formula  symmetry  system  theory  remark  result  expt.
Be$_{2}$Zn$_{3}$Se$_{3}$Te$_{2}$  Cm  -  HSE06  -  average Be-site bond length (4 nearest neighbors) 2.341 angstrom  -
CuCN$_{2}$  R-3m  -1.5% strain applied along the [0001] axis  r2SCAN+D3(BJ)  -  computed band-gap energy 0.00 eV  -
YTaN2O  P4mm  at 10 GPa  HSE12s+SOC  -  computed band-gap energy 1.75 eV  YTaN2O (alloy, Pnma) at ambient pressure: band gap 2.1 eV (diffuse reflectance)
RbMgAgTe$_{2}$  I-4m2  -  HSE06  -  electron effective mass 0.19 m₀  -
TiFeIr$_{6}$  P-6m2  -  rev-vdW-DF2  not the ground state  near-Fermi-level density of states (DOS, window half-width ≈ 0.2 eV) 0.817 states/eV per atom; DOS spin polarization near E$_{F}$ 30.74 %; largest atomic spin magnetic moment 2.166 μB  -
L12 Ni3Sn  Pm-3m  -  LAK  doubtful: the average over energy may be far from the value at the Fermi level itself, and can even change the other way  near-Fermi-level density of states (DOS, window half-width ≈ 0.2 eV) 0.678 states/eV per atom  -
La$_{3}$Au$_{2}$  R-3c  -  r2SCAN+SOC  -  near-Fermi-level density of states (DOS, window half-width ≈ 0.2 eV) 1.078 states/eV per atom; total energy with respect to the I4/mmm structure 31.68 meV per atom  -
Sc$_{3}$InO$_{6}$  R3  -  MS-B86bl  -  electron effective mass 0.58 m₀  -